Simulation summary

fcc Sc / PBEsol / average DOS within approximately ±0.2 eV of the Fermi level 1.962 states/eV per atom
CsCl-type CaPd (space group Pm-3m) / SevenNet-l3i5 (machine-learned potential) / mean atomic volume 22.0 Å3/atom
R-phase BiFeO$_3$, pressurized to 7.5 GPa / r2SCAN / lowest Γ-point phonon frequency excluding acoustic modes (imaginary reported as negative) 94.20 cm⁻¹
YScInN3 (space group C2/m), at 12 GPa / r2SCAN / hole conductivity effective mass (directional harmonic mean) 0.572 m_e
cubic antiperovskite Na$_3$OCl / PBEsol+D3(BJ) / mean atomic volume 17.2 Å3/atom [measured: volume 18.18 Å³/atom (diffraction)]
Hf1 O4 Zr1 (space group No. 88) / PET-OMat-S (machine-learned potential) / mean atomic volume 11.4 Å3/atom
Ga3Al4PAs6 (space group Cm) / PBE / hole conductivity effective mass (directional harmonic mean) 0.174 m_e
Ba2 O6 Ti1 Zr1 (space group No. 99), +1% uniaxial deformation along [100] / rigid-ion Morse (force field) / mean atomic volume 13.8 Å3/atom
As2 Ga5 P3 (space group No. 160), (0001) in-plane biaxial strain of +2.4% / GFN1-xTB (tight binding) / energy difference ΔE with respect to the unstrained lattice 10.83 meV/atom / average in-plane normal stress (+ tensile, − compressive) 3.009 GPa
Hf1 Nb1 O6 Pb2 (space group No. 107), pressurized to 5 GPa / optB88-vdW (remark: doubtful) / average DOS within approximately ±0.2 eV of the Fermi level 0.418 states/eV per atom
Hg4 S3 Te1 (space group No. 121), I-42m atomic arrangement / Stillinger-Weber (force field) / E − E(P-4m2 ordering) 1.151 meV/atom
β-Cu$_2$HgI$_4$, -2.4% uniaxial deformation along [110] / PBE / computed VBM–CBM gap 0.50 eV [measured: Cu2HgI4 (I-42m): band gap 1.96 eV (film, optical measurement)]